Simulation summary

roquesite (copper indium sulfide), (110) slab, 5.8 Å slab
functional: DFT-r2SCAN
average distance from each atom to its closest neighbor: 2.286 Å
separation of the film's two opposite outermost atomic planes: 4.254 Å
minimum interatomic distance: 2.207 Å

Hf$_2$Ti$_7$(010) surface (space group Amm2, no. 38), 20.4 Å slab
functional: DFT-PBE
DOS near E$_F$ (about ±0.2 eV): 1.219 states/eV per atom

NbAs2 (space group C2/m)
functional: PET-OMat-S+D3(BJ) (machine-learned potential)
V/N: 17.8 Å³/atom
measured: volume 18.01 Å³/atom (295 K, diffraction)

indium nitride(110) surface (space group F-43m, no. 216), 10.6 Å slab
functional: DFT (LDA)
EA: 5.13 eV
measured: InN (P63mc): electron affinity 5.8 eV (approximate)

SrNi$_2$As$_2$ (space group I4/mmm, no. 139), neutral nickel-on-arsenic antisite defect, biaxially strained by +3% in the (001) plane (ordered-cell indices), supercell of 25 atoms
functional: DFT-PBE
mean radial displacement of the defect's first coordination shell (positive outward): -0.142 Å
maximum host-atom displacement Δr$_{max}$: 0.242 Å

MnCoPd$_2$ (space group Pmmm, no. 47)
functional: DFT-r2SCAN
DOS near E$_F$ (about ±0.2 eV): 0.711 states/eV per atom
mean magnitude of the group velocity on the Fermi surface: 3.722 10⁵ m/s
spin polarization ratio near the Fermi energy: -62.47 %
maximum atom-resolved spin moment: 4.023 μ_B

niningerite (magnesium sulfide), neutral magnesium monovacancy, supercell size: 54 atoms
functional: PBE+D3(BJ)
remark: doubtful
M$_{tot}$ per cell: 0.026 μ_B

nickel disilicide(111) surface (space group Fm-3m, no. 225), 15.7 Å slab
functional: DFT (LDA)
work function Φ: 4.79 eV
measured: NiSi2 (Fm-3m): work function 5.03 eV

TiMoS$_4$ (space group P-6m2, no. 187), neutral molybdenum-on-sulfur antisite defect (next to 3 Mo), supercell size: 24 atoms
functional: optB88-vdW
DOS near E$_F$ (about ±0.4 eV): 0.506 states/eV per atom

Pb2ZrTiO6 (space group P4mm), neutral Pb vacancy (site 2 of 2), 30-atom cell, from the pure elements
functional: DFT (LDA)
remark: doubtful: it includes the strain energy of another functional's geometry
energy of formation: 5.12 eV

PdAu (space group R-3m, no. 166), neutral carbon interstitial defect, biaxial ε$_∥$ = +0.75% in (0001) ({111} in cubic indices), 32 atoms/cell, Pd-rich chemical potentials
functional: MACE-MPA-0 (machine-learned potential)
energy of formation: 2.02 eV

NbSeSBr2 (space group C2/m, #12), atomically thin sheet, 2-layer-thick film
functional: DFT (LDA)
ionization energy: 5.68 eV